Simulation summary

Q: What does GGA-PBEsol give for Ti3Al3C5 (space group P63/mmc)?
A: The DOS near EF (about ±0.4 eV) is 0.135 states/eV per atom, the G_Hill is 155.1 GPa, the E_VRH is 373.9 GPa, the elastic stiffness coefficient c11 is 432.4 GPa, the elastic stiffness coefficient c12 is 148.3 GPa and the elastic stiffness coefficient c13 is 100.2 GPa.

Task: estimate the GGA-PBE result for tetragonal Fe (space group I4/mmm, No. 139).
Answer: V/N 10.8 Å3/atom
When Fe (Im-3m) is measured, the volume is 11.77 Å³/atom (300 K, diffraction).

Task: estimate the revPBE result for zinc-blende AsIn.
Answer: E_f -0.27 eV atom⁻¹
Measurements on it find a formation enthalpy of -57.8 kJ/mol.

Task: estimate the GGA-PBEsol result for mixed-valence perovskite AuCl3Cs (+2.4% axial strain along [001] at fixed cross-section).
Answer: minimum optical phonon frequency ω_min at the Γ point (imaginary modes negative) 31.80 cm^-1

Task: estimate the LDA result for trigonal HgS2SeZn2 (space group P3m1, No. 156).
Answer: elastic stiffness coefficient c13 50.17 GPa, elastic stiffness coefficient c33 130.1 GPa and elastic stiffness coefficient c44 23.06 GPa

Task: estimate the PW91 result for trigonal CGe2Si3 (space group P3m1, No. 156).
Answer: DOS near EF (about ±0.2 eV) 0.124 states/eV per atom

Q: What does GGA-PBE give for LiAsZr2O6 (space group P4/mmm)?
A: The mass density is 4.333 g/cc, the avg. NN distance rNN is 2.206 angstrom, the lattice constant a is 4.091 angstrom, the cell length c is 8.251 angstrom and the ⟨d⟩ from the As site to its 12 NNs is 2.757 angstrom.

Task: estimate the optB88-vdW result for hexagonal MoN2V (space group P-6m2, No. 187) (constrained to the TiMoN2 lattice).
Answer: DOS near EF (about ±0.2 eV) 0.539 states/eV per atom and average Fermi velocity 3.746 10⁵ m/s

Q: What does rigid-ion Morse (force field) give for rhombohedral ordered Sn0.5Si0.5O2 (space group R-3m, No. 166)?
A: The incompressibility is 92 GPa.

Q: What does GGA-PBEsol give for orthorhombic HfN6Ti2Zr3 (space group Amm2, No. 38) (remark: doubtful: it includes the strain energy of another functional's geometry)?
A: The E_f is -1.91 eV atom⁻¹.

Task: estimate the LDA result for rhombohedral NbSSe (space group R3m, No. 160).
Answer: DOS near EF (about ±0.2 eV) 0.872 states/eV per atom and average Fermi velocity 2.376 10⁵ m/s

Task: estimate the GGA-PBEsol result for rhombohedral Ag2Co3 (space group R-3m, No. 166) (constrained to the Ag2Cu3 lattice).
Answer: avg. NN distance rNN 2.538 angstrom and ⟨d⟩ from the Co site to its 12 NNs 2.623 angstrom